First-principles data

Fe$_{7}$CoPdNi$_{5}$ (P4mm) by MACE-MPA-0 (machine-learned potential) => bulk modulus 165 GPa
Ca$_{2}$BiTaO$_{6}$ (P4/mmm) by r2SCAN+rVV10 => formation energy -2.4 eV/atom
CoPtPdNi (Pmmm) by PET-OMat-S (machine-learned potential) => volume 13 Å³/atom
ordered Si$_{2.5}$Ge$_{0.5}$C$_{2}$ (Cm), +1.6% isotropic strain within the (001) plane by PET-OMAD-S (machine-learned potential) => energy relative to the unstrained cell 6.670 meV/atom, mean in-plane stress, positive in tension 5.482 GPa
NbWS3Te (P3m1), on the lattice of NbVS3Te by LDA (VWN) => density of states within about 0.2 eV of the Fermi level 0.465 states/eV per atom
Fe$_{6}$PtNi (P4/mmm), uniaxially strained by -1.5% along [100] by DFT-PBE => magnetic moment 2.2 μB/atom
IrAgCd$_{4}$Al$_{2}$ (R3m), pressure: 20 GPa by LAK => density of states within about 0.2 eV of the Fermi level 0.221 states/eV per atom
rhombohedral graphite (C) (R-3m), started as R-3m (form 1) by rev-vdW-DF2 => shear modulus (Hill average) 115.8 GPa, Young's modulus (Hill average) 279.4 GPa, energy relative to the diamond structure -42.38 meV/atom, Poisson's ratio (Hill average) 0.207 [experiment: C (diamond, Fd-3m): shear modulus = 535 GPa (Voigt-Reuss-Hill average), Young's modulus = 1141 GPa (indenter tip), Poisson's ratio = 0.07 (298 K)]
In (Im-3m) by DFT-PBE => volume 28 Å³/atom [experiment: In (I4/mmm): volume = 25.49 Å³/atom (diffraction)]
GeSiO4 (I-4), -2.4% biaxial strain in the (110) plane by DFT-PBEsol => volume 15 Å³/atom
tau-Ni$_{21}$Al$_{2}$B$_{6}$ by DFT-PBE => magnetic moment 0.0 μB/atom
PtCo$_{3}$Ti$_{2}$Si$_{2}$ (Pm) by PET-OMat-S (machine-learned potential) => volume 13 Å³/atom
ordered Ta$_{0.375}$Nb$_{0.625}$N (P3m1), -2.4% isotropic strain within the (0001) plane by MACE-MPA-0 (machine-learned potential) => energy relative to the unstrained cell 32.05 meV/atom, mean in-plane stress, positive in tension -20.30 GPa
CuPt-ordered GaAs$_{0.5}$Sb$_{0.5}$ (R3m), +0.8% isotropic strain within the (11$\bar{2}$0) plane by DFT-PBEsol => strain normal to the (11-20) plane -0.465 %
LaYAl$_{2}$O$_{6}$ (I$\bar{4}$2m) by DFT-PBEsol => volume 10 Å³/atom
Pb$_{2}$MgSSe$_{2}$ (Immm), +2% isotropic strain within the (010) plane by DFT-PBEsol => lattice constant a 4.136 Å, lattice constant b 5.938 Å, lattice constant c 12.68 Å, density 6.703 g/cm³, mean distance to the nearest neighbour 2.840 Å, shortest distance from Se to its first shell of neighbours 2.775 Å
Li$_{3}$Mn$_{2}$Zn$_{3}$ (P4mm) by DFT-PBE => magnetic moment 0.9 μB/atom
In$_{4}$NPAs$_{2}$ (Pm) by DFT-PBE (remark: without LO-TO splitting) => highest zone-center phonon 459 cm-1
ordered Ta$_{0.25}$Nb$_{0.75}$O$_{2}$ (Pmmm), +1.5% isotropic strain within the (001) plane by DFT-PBEsol => volume 12 Å³/atom
SbNbO$_{4}$ (P$\bar{1}$) by DFT-r2SCAN => density 5.502 g/cm³, mean distance to the nearest neighbour 1.915 Å, lattice constant a 5.384 Å, lattice constant b 7.616 Å, lattice constant c 8.365 Å, mean distance from the Sb site to its 3 nearest neighbours 2.049 Å [experiment: SbNbO4 (stibiocolumbite, Pna21): density = 5.68 g/cm³ (calculated from unit cell, X-ray)]
WMoS4, sheet by DFT-PBEsol => ionization potential 5.9 eV
TiYAl$_{2}$O$_{6}$ (P4/mmm) by SevenNet-l3i5 (machine-learned potential) => lowest optical phonon at the zone centre (negative if imaginary) -322.8 cm⁻¹
SnPtS$_{4}$ (P2/m) by MACE-MPA-0+D3(BJ) (machine-learned potential) => lowest optical phonon at the zone centre (negative if imaginary) 97.06 cm⁻¹
B2 TiRh by revPBE => calculated band gap 0.0 eV [experiment: TiRh (phase not stated): band gap = 0 eV (a metal, no gap)]
FeCoNi2 (Cm), +1% biaxial strain in the (001) plane by MEAM (force field) => volume 11 Å³/atom
Cu3HgC (Pm-3m), -1.2% biaxial strain in the (001) plane by DFT-PBE => density 10.54 g/cm³, mean distance to the nearest neighbour 2.153 Å, shortest distance from Cu to its first shell of neighbours 1.980 Å, longest distance from Cu to its first shell of neighbours 2.025 Å, strain normal to the (001) plane 1.028 %
Sn$_{2}$ZnH$_{6}$ (I4/mmm) by PET-MAD-S 1.6 (machine-learned potential) => lowest optical phonon at the zone centre (negative if imaginary) -508.4 cm⁻¹
NbMoN$_{2}$ (P$\bar{3}$m1) by DFT (LDA) => volume 10 Å³/atom
KLiTe (P4/nmm), +2% isotropic strain within the (001) plane by DFT-PBEsol => lowest optical phonon at the zone centre (negative if imaginary) 68.94 cm⁻¹
Ni (Im$\bar{3}$m) by DFT (LDA) => magnetic moment 0.5 μB/atom [experiment: Ni (bcc, Im-3m): saturation moment per atom = 0.52 μB (film, grown on GaAs(100), thickness up to 3.5 nm)]
BaCo$_{3}$Mn$_{4}$O$_{12}$ (Im$\bar{3}$) by DFT-r2SCAN => largest spin moment on one atom 3.550 μB
LaFeAl$_{2}$O$_{6}$ (R32), cell parameters taken from LaLuAl$_{2}$O$_{6}$ by DFT-PBE => electron effective mass 1.74 m_e